At the r²SCAN level, Pt2PbSn (#43) (remark: without LO-TO splitting) shows a highest optical phonon frequency at Γ of 189 cm-1.
At the HSE level, In3BN2P2 (#156) (under 1.5 GPa pressure) shows a density of states within about 0.2 eV of the Fermi energy of 0.052 states/eV per atom.
According to HSE06+D3, Zr3PtS6Se2 (#156) has a unit-cell parameter a of 3.658 Å, a lattice parameter c of 23.96 Å, a mass per unit volume of 4.899 g/cm3, an average nearest-neighbor distance ⟨dNN⟩ of 2.533 Å, a min. Se–1NN distance of 2.474 Å and a distance from selenium to the furthest atom in its first coordination sphere of 2.670 Å.
According to HSEsol, C28H24N2O4S4 (P-1) (at 0.5 GPa) has a calculated E_gap of 1.67 eV.
At the LDA level, CuGe (#71) (using the CuSi cell parameters) shows a density of states within about 0.2 eV of the Fermi energy of 0.281 states/eV per atom and an average band velocity magnitude at EF of 8.558 10⁵ m/s.
At the PET-OMat-S (machine-learned potential) level, ZnPb4SeTe4 (#44) (remark: without LO-TO splitting) shows a highest optical phonon frequency at Γ of 150 cm-1.
At the optB88-vdW+U level, Li2HgSiSSe3 (Cm) shows an electron effective mass of 0.19 m0.
According to PET-OMat-S (machine-learned potential), ZrRuCoGe (#216) has a longitudinal sound velocity vl (polycrystalline) of 5.065 km/s, a transverse wave speed cT in a polycrystalline solid of 2.109 km/s and a Debye temperature derived from elastic moduli of 288.6 K.
According to r²SCAN, PdTl2Br4Cl2 (I4/mmm) has a formation energy of -0.83 eV atom⁻¹.
At the AM05 level, Sc5RuAu4 (#123) shows a density of states within about 0.2 eV of the Fermi energy of 0.711 states/eV per atom.
According to LDA, In4NP2Sb (#156) (30% unlike-species pairs, P3m1 ordering) (remark: doubtful: it includes the strain energy of another functional's geometry) has a formation energy of -0.01 eV atom⁻¹.
At the HSE level, Y2ZnPtO6 (#12) (remark: doubtful) shows an electron effective mass of 1.66 m0.
According to mBEEF, C2Cl3N (#36) (under 3 GPa pressure) has a hole eff. mass (directional harmonic avg.) of 1.960 m0.
According to HSE, PbHfS3 (#221) has a unit-cell parameter a of 4.929 Å, a mass per unit volume of 6.682 g/cm3, an average nearest-neighbor distance ⟨dNN⟩ of 2.669 Å and a minimum distance from Pb to any other atom of 3.485 Å. Experimentally, PbHfS3 (orthorhombic, Pnma) has a density of 6.84 g/cm³ (X-ray density).
At the rev-vdW-DF2 level, GaAlSe3 (Cmc21) (+1% uniaxial strain along [001]) shows an electron effective mass of 0.13 m0.
According to optB88-vdW, C6H8N2O2 (P21/c) (-1.2% biaxial strain in the (001) plane) has an electron effective mass of 2.76 m0.
According to LDA, NaTiS2 (#164) has a mean atomic volume of 17.1 A^3/atom. In the lab, NaTiS2 (R-3m) shows a volume of 17.87 Å³/atom (diffraction).
According to r2SCAN+D3(BJ), Se (Cmcm) has a strong optical absorption onset E_onset at 10 μm⁻¹ of 1.462 eV, a reflectivity R(λ = 589 nm) of 41.22 %, an optical constant n at 589 nm of 4.143, an extinction coefficient at 589 nm of 1.320, an optical constant n at 193 nm of 1.988 and an extinction coefficient at 193 nm of 0.595. Experimentally, Se (red amorphous) has a refractive index of 2.92.
According to r²SCAN, Ti2CrRuN4 (#156) has a mean atomic volume of 9.3 A^3/atom.
According to MACE-MPA-0 (machine-learned potential), HfCr2C2 (R-3m) has a formation energy of -0.28 eV atom⁻¹.
According to r2SCAN+D4, alpha-CF4 (under 2 GPa pressure) has an electron effective mass of 0.65 m0.
According to HSE, Pb2TiSnO6 (#25) has a calculated E_gap of 3.39 eV.
At the HSE level, YPdSi (#194) shows a mean atomic volume of 19.3 A^3/atom.
According to PET-MAD-S 1.6 (machine-learned potential), AgGaTe2 (Amm2) (-0.8% uniaxial strain along [010]) has a mean atomic volume of 31.3 A^3/atom. Measurements on unstrained AgGaTe2 (I-42d) find a volume of 29.51 Å³/atom (diffraction).